Simulation summary

SrZnSeTe (space group R3m, #160)
functional: PBEsol
mass per unit volume: 5.619 g cm⁻³
average nearest-neighbor distance: 2.865 Å
lattice parameter a: 4.222 Å
cell parameter along the c axis: 20.65 Å
average distance from the Sr site to its 6 nearest neighbors: 3.164 Å

LiW6Se8 (space group R-3, #148)
functional: PBEsol
mass per unit volume: 9.758 g cm⁻³
average nearest-neighbor distance: 2.534 Å
lattice parameter a: 9.527 Å
cell parameter along the c axis: 11.31 Å
average distance from the W site to its 9 nearest neighbors: 2.648 Å

TaVO5 (space group Pmc21, #26)
functional: PBE
mass per unit volume: 4.612 g cm⁻³
average nearest-neighbor distance: 1.790 Å
lattice parameter a: 3.453 Å
length of lattice vector b: 5.496 Å
cell parameter along the c axis: 11.83 Å
average distance from the V site to its 5 nearest neighbors: 1.820 Å

NaAgO (space group I4/mmm, #139)
functional: PBEsol
mass per unit volume: 4.800 g cm⁻³
average nearest-neighbor distance: 2.141 Å
lattice parameter a: 9.362 Å
cell parameter along the c axis: 4.637 Å
average distance from the Na site to its 4 nearest neighbors: 2.343 Å
measured: a = 9.52, c = 4.617 Å (diffraction)

Ca3ZrSn2O9 (space group Cmmm, #65)
functional: r2SCAN
mass per unit volume: 4.912 g cm⁻³
average nearest-neighbor distance: 2.140 Å
lattice parameter a: 5.724 Å
length of lattice vector b: 17.24 Å
cell parameter along the c axis: 4.062 Å
average distance from the Ca site to its 12 nearest neighbors: 2.871 Å

ZnSe2 (space group P63/mmc, #194)
functional: PBE+D3(BJ)
mass per unit volume: 6.136 g cm⁻³
average nearest-neighbor distance: 2.584 Å
lattice parameter a: 3.647 Å
cell parameter along the c axis: 10.50 Å
shortest Zn nearest-neighbor distance: 2.584 Å

In2CuO4 (space group I4/mmm)
functional: PBEsol
mass per unit volume: 7.389 g cm⁻³
average nearest-neighbor distance: 2.060 Å
lattice parameter a: 3.793 Å
cell parameter along the c axis: 11.16 Å
average distance from the In site to its 8 nearest neighbors: 2.368 Å
measured: a = 3.957, c = 12.08 Å (diffraction)

Na2Br3 (space group R-3c, #167)
functional: PBEsol
mass per unit volume: 3.410 g cm⁻³
average nearest-neighbor distance: 2.929 Å
lattice parameter a: 7.934 Å
cell parameter along the c axis: 15.31 Å
average distance from the Br site to its 4 nearest neighbors: 2.936 Å

ordered Ta0.2Nb0.8P (space group C2/m, #12)
functional: PBEsol
mass per unit volume: 7.389 g cm⁻³
average nearest-neighbor distance: 2.462 Å
lattice parameter a: 11.90 Å
length of lattice vector b: 3.499 Å
cell parameter along the c axis: 8.639 Å
β (conventional cell): 117.9 °

ZrNiSi4 (space group R-3m)
functional: PBEsol
mass per unit volume: 4.705 g cm⁻³
average nearest-neighbor distance: 2.373 Å
lattice parameter a: 3.676 Å
cell parameter along the c axis: 23.73 Å
average distance from the Zr site to its 8 nearest neighbors: 2.762 Å

HfTa3Si8 (space group Amm2, #38)
functional: PBE
mass per unit volume: 8.487 g cm⁻³
average nearest-neighbor distance: 2.536 Å
lattice parameter a: 7.206 Å
length of lattice vector b: 3.597 Å
cell parameter along the c axis: 14.28 Å
average distance from the Ta site to its 10 nearest neighbors: 2.729 Å

Ba2LaTaO6 (space group P4/mmm)
functional: PBEsol
mass per unit volume: 7.009 g cm⁻³
average nearest-neighbor distance: 2.263 Å
lattice parameter a: 4.330 Å
cell parameter along the c axis: 8.724 Å
average distance from the La site to its 6 nearest neighbors: 2.261 Å

Ni (space group Fm-3m, #225)
functional: PBEsol
mass per unit volume: 9.354 g cm⁻³
average nearest-neighbor distance: 2.452 Å
lattice parameter a: 3.467 Å
average distance from the Ni site to its 12 nearest neighbors: 2.452 Å
measured: density = 8.9 g/cm³ (cubic, 293 K), a = 3.52 Å (fcc, 298 K)

ZrGe2O6 (space group C222)
functional: PBEsol
mass per unit volume: 3.170 g cm⁻³
average nearest-neighbor distance: 1.763 Å
lattice parameter a: 5.450 Å
length of lattice vector b: 10.24 Å
cell parameter along the c axis: 6.242 Å
average distance from the Zr site to its 4 nearest neighbors: 1.943 Å

NiFe (space group Pm-3m, #221)
functional: PBE
mass per unit volume: 8.206 g cm⁻³
average nearest-neighbor distance: 2.469 Å
lattice parameter a: 2.851 Å
shortest Ni nearest-neighbor distance: 2.469 Å
measured: NiFe (tetrataenite, P4/mmm): density = 8.28 g/cm³

Y2GaInN4 (space group I-4m2)
functional: PBE
mass per unit volume: 6.510 g cm⁻³
average nearest-neighbor distance: 2.193 Å
lattice parameter a: 4.876 Å
cell parameter along the c axis: 8.975 Å
average distance from the Ga site to its 6 nearest neighbors: 2.318 Å

Hg2BrI (space group I4mm)
functional: r2SCAN
mass per unit volume: 7.257 g cm⁻³
average nearest-neighbor distance: 2.634 Å
lattice parameter a: 4.912 Å
cell parameter along the c axis: 11.53 Å
mean first-shell distance ⟨R⟩ for the Br site: 2.594 Å

Mg3CTe (space group Pm-3m, #221), (001) plane strained biaxially by +1.2%
functional: PBEsol
mass per unit volume: 3.913 g cm⁻³
average nearest-neighbor distance: 2.420 Å
minimum distance from Mg to its nearest neighbors: 2.214 Å
longest Mg bond length in the first coordination shell: 2.257 Å
εzz (z normal to the (001) plane): -0.728 %

elpasolite Cs2LiYCl6 (space group Fm-3m)
functional: PBE
mass per unit volume: 3.192 g cm⁻³
average nearest-neighbor distance: 2.869 Å
lattice parameter a: 10.61 Å
average distance from the Li site to its 6 nearest neighbors: 2.660 Å
measured: density = 3.31 g/cm³, a = 10.479 Å (elpasolite (cubic K2NaAlF6 type), powder X-ray diffraction)

Ga5InAs6 (space group Pmm2)
functional: PBEsol
mass per unit volume: 5.360 g cm⁻³
average nearest-neighbor distance: 2.465 Å
lattice parameter a: 4.050 Å
length of lattice vector b: 12.18 Å
cell parameter along the c axis: 5.736 Å
average distance from the In site to its 4 nearest neighbors: 2.603 Å

Nb2CP (space group Pmc21, #26), at a pressure of 4.5 GPa
functional: r2SCAN
mass per unit volume: 6.812 g cm⁻³
average nearest-neighbor distance: 2.185 Å
average distance from the P site to its 4 nearest neighbors: 2.477 Å
measured: Nb2CP (P63/mmc) at ambient pressure: density = 7.09 g/cm³ (theoretical density from lattice parameters)

Si7C (space group P-43m, #215)
functional: PBE
mass per unit volume: 2.470 g cm⁻³
average nearest-neighbor distance: 2.139 Å
lattice parameter a: 5.195 Å
average distance from the C site to its 4 nearest neighbors: 2.020 Å

elpasolite Cs2NaScCl6
functional: PBEsol
mass per unit volume: 3.221 g cm⁻³
average nearest-neighbor distance: 2.739 Å
lattice parameter a: 10.41 Å
average distance from the Sc site to its 6 nearest neighbors: 2.470 Å
measured: a = 10.488 Å (elpasolite (cubic K2NaAlF6 type), powder X-ray diffraction)

InTlNSb (space group P3m1, #156)
functional: PBEsol
mass per unit volume: 8.184 g cm⁻³
average nearest-neighbor distance: 2.383 Å
lattice parameter a: 3.435 Å
cell parameter along the c axis: 9.032 Å
mean first-shell distance ⟨R⟩ for the Tl site: 2.377 Å